- CuCsS2 (Cmcm, no. 63): HSE06 calculated band gap 1.46 eV
- Sn2Sb2Te3Se2 (P-3m1, no. 164): r²SCAN+rVV10 calculated band gap 0.00 eV
- LiAlI4 (Pc): r²SCAN+rVV10 calculated band gap 3.98 eV
- antifluorite lithium sulfide: HSE06 calculated band gap 4.33 eV
- Mg3InAs3 (C2221): G0W0 with spin-orbit coupling calculated band gap 1.47 eV
- NaK3H4 (R-3m, no. 166): HSE06 calculated band gap 4.47 eV
- OsK2ONI5 (Pnma, no. 62): r²SCAN+rVV10 calculated band gap 1.95 eV
- AgBiS2 (silver bismuth sulfide) (R-3m, no. 166): HSE06 calculated band gap 1.10 eV [observed: AgBiS2 (phase not stated): band gap 0.9 eV (reflectivity)]
- Rb2RhH7 (Fmm2): HSE06 calculated band gap 4.74 eV
- Zr(HPO3)2 (zirconium phosphite) (P-3m1, no. 164): HSE06 calculated band gap 6.08 eV
- Bi2Ni2HfMg (P-4m2, no. 115): r²SCAN+rVV10 calculated band gap 0.00 eV
- Tl4BS3Br (R3m, no. 160): r2SCAN calculated band gap 1.78 eV
- NbCu3O4 (Cmmm, no. 65): DD-r²SCANH with spin-orbit coupling calculated band gap 1.26 eV
- WNb2K2O9 (P3m1, no. 156): HSE06 calculated band gap 3.50 eV
- ZnCdSrP2 (P21/m, no. 11): DD-r²SCANH with spin-orbit coupling calculated band gap 1.51 eV
- NaKB2O4 (R-3, no. 148): r2SCAN calculated band gap 4.73 eV
- CsIF (I4/mmm, no. 139): DD-r²SCANH with spin-orbit coupling calculated band gap 4.00 eV
- TlC2O2 (Fmmm, no. 69): HSE06 calculated band gap 3.26 eV
- NaNbO2 (P-6m2): HSE06 calculated band gap 2.14 eV
- BaSrZnWO6 (F-43m): HSE06 calculated band gap 4.52 eV [observed: BaSrZnWO6 (Fm-3m): band gap 3.5 eV (powder, 295 K, diffuse reflectance)]
- AlTh2 (I4/mcm, no. 140): r2SCAN calculated band gap 0.00 eV [observed: band gap 0 eV (C16 (Al2Cu type), a metal, no gap)]
- LiB2CN (Pmma, no. 51): HSE06 calculated band gap 2.79 eV
- 3R-RhCuO2: DD-r²SCANH with spin-orbit coupling calculated band gap 1.89 eV [observed: optical gap 1.9 eV (roughly, at an unstated temperature, by diffuse reflectance, on a powder)]
- SiSe2 (silicon diselenide) (Pna21, no. 33): HSE06 calculated band gap 3.07 eV [observed: SiSe2 (phase not stated): band gap 2.4 eV]
- OsNiLuH6 (R3m, no. 160): r2SCAN calculated band gap 0.59 eV
- YbHCl (P4/nmm, no. 129): r2SCAN calculated band gap 0.55 eV
- HfK2O3 (Cmc21, no. 36): HSE06 calculated band gap 5.28 eV
- CuNiCaP2 (I-4m2, no. 119): r2SCAN calculated band gap 0.00 eV
- hexagonal praseodymium(III) oxide: HSE06 (remark: 4f levels left out) calculated band gap 5.18 eV [observed: band gap 3.8 eV (hexagonal)]
- Tl2ZnF4 (I4/mmm): HSE06 calculated band gap 4.79 eV
- BiBrF2 (C2/m, no. 12): optB86b-vdW calculated band gap 2.31 eV
- Ba2CaTeO6 (Fm-3m): r²SCAN+rVV10 calculated band gap 4.24 eV